DFT results

Within r2SCAN, LiSrRhF6 (P312) (remark: doubtful) is found to have a harmonic mean of the directional hole effective masses of 7.543 m₀.
tetragonal B₇NP₆ (I4̄m2, No. 119) was studied in GFN1-xTB (tight binding), where its harmonic mean of the directional hole effective masses equals 0.302 m₀.
Within r2SCAN, tetragonal Mg₃Zn₂Se₅ (magnesium zinc selenide) (I4̄m2, No. 119) is found to have a harmonic mean of the directional hole effective masses of 0.551 m₀.
trigonal SnHgS₂ (tin mercury sulfide) (P3̄m1, No. 164) was studied in r2SCAN, where its harmonic mean of the directional hole effective masses equals 0.528 m₀.
Within r2SCAN, tetragonal Li₂KBP₂ (I4/mmm, No. 139) is found to have a harmonic mean of the directional hole effective masses of 0.508 m₀.
tetragonal Cs₄H₃F (I4/mmm, No. 139) was studied in r2SCAN, where its harmonic mean of the directional hole effective masses equals 0.715 m₀.
Within r2SCAN, LuRhH6 (R-3m) is found to have a harmonic mean of the directional hole effective masses of 0.236 m₀.
hexagonal LiTaSe₂ (lithium tantalum selenide) (P6̄m2, No. 187) was studied in r2SCAN, where its harmonic mean of the directional hole effective masses equals 0.822 m₀.
Within TASK, monoclinic Ag₂N₂C₂SO (Pm, No. 6) is found to have a harmonic mean of the directional hole effective masses of 0.807 m₀.
Experiment gives MgSiO3 (Pbca) a Poisson's ratio of 0.215 (295 K, Voigt-Reuss-Hill average of measured elastic constants). Experiment gives MgSiO3 (bridgmanite, Pnma) a shear modulus of 184.2 GPa and a longitudinal speed of sound of 10.94 km/s. Experiment gives MgSiO3 (phase not stated) a Young's modulus of 90 GPa (ceramic). Within PBEsol, orthorhombic MgSiO₃ (Ibam, No. 72) is found to have a harmonic mean of the directional hole effective masses of 2.151 m₀, a G_VRH of 32.37 GPa, a VRH Young's modulus of 89.34 GPa, a highest Γ-point phonon frequency of the simulation cell of 1092 cm^-1, a ν (Hill average) of 0.380 and an isotropic aggregate V_P of 8.409 km s⁻¹.
Within MVS, orthorhombic BaSI (Immm, No. 71) (remark: doubtful) is found to have a harmonic mean of the directional hole effective masses of 3.996 m₀.
monoclinic Ba₄SiGeTe₈ (Pm, No. 6) was studied in r2SCAN, where its harmonic mean of the directional hole effective masses equals 0.389 m₀ and its formation energy referenced to the P21/m phases of Ba₂SiTe₄ and Ba₂GeTe₄ equals 0.480 meV atom⁻¹.
Within PBEsol, tetragonal Pb₃HfTi₂O₉ (lead hafnium titanium oxide) (P4mm, No. 99) is found to have a harmonic mean of the directional hole effective masses of 0.498 m₀, a G_VRH of 33.74 GPa, a VRH Young's modulus of 91.96 GPa, a single-crystal elastic constant C11 of 247.8 GPa and a single-crystal elastic constant C12 of 100.3 GPa.
hexagonal NaCdSb (sodium cadmium antimonide) (P6₃/mmc, No. 194) was studied in r2SCAN, where its harmonic mean of the directional hole effective masses equals 0.094 m₀.
Within PBEsol, orthorhombic MoKCs₂Br₃F₃ (Fmm2, No. 42) (remark: doubtful) is found to have a harmonic mean of the directional hole effective masses of 5.498 m₀.
trigonal CsCaLaI₆ (cesium calcium lanthanum iodide) (P312, No. 149) was studied in r2SCAN+SOC (remark: doubtful), where its harmonic mean of the directional hole effective masses equals 1.035 m₀.
orthorhombic MgCaSeS (Amm2, No. 38) was studied in LDA (remark: doubtful), where its harmonic mean of the directional hole effective masses equals 0.422 m₀.
Within AM05+U, MgTl2ZnF6 (Fm-3m) (remark: doubtful) is found to have a harmonic mean of the directional hole effective masses of 1.659 m₀.
Within r2SCAN, K2Au2SeS3 (Amm2) is found to have a harmonic mean of the directional hole effective masses of 1.997 m₀, a highest Γ-point phonon frequency of the simulation cell of 325.2 cm^-1 and a formation energy referenced to the P4/mbm phases of KAuSe₂ and KAuS₂ of 4.190 meV atom⁻¹.
monoclinic MgCdZnSe₃ (magnesium cadmium zinc selenide) (Cm, No. 8) was studied in PBEsol, where its harmonic mean of the directional hole effective masses equals 0.299 m₀, its G_VRH equals 18.38 GPa, its VRH Young's modulus equals 49.51 GPa, its ν (Hill average) equals 0.347 and its isotropic aggregate V_P equals 4.052 km s⁻¹.
Within PBEsol, Ba5Se4Te (Immm) is found to have a harmonic mean of the directional hole effective masses of 0.476 m₀, a G_VRH of 21.56 GPa, a VRH Young's modulus of 54.43 GPa, a ν (Hill average) of 0.262 and an isotropic aggregate V_P of 3.603 km s⁻¹.
Within rSCAN, tetragonal KBO₂ (I4̄2d, No. 122) is found to have a harmonic mean of the directional hole effective masses of 1.490 m₀.
Within rev-vdW-DF2, monoclinic AgZnAlS₃ (silver zinc aluminum sulfide) (Cm, No. 8) is found to have a harmonic mean of the directional hole effective masses of 1.205 m₀.
monoclinic BaSrHf₃S₈ (barium strontium hafnium sulfide) (Cm, No. 8) was studied in PBEsol (remark: doubtful), where its harmonic mean of the directional hole effective masses equals 1.638 m₀.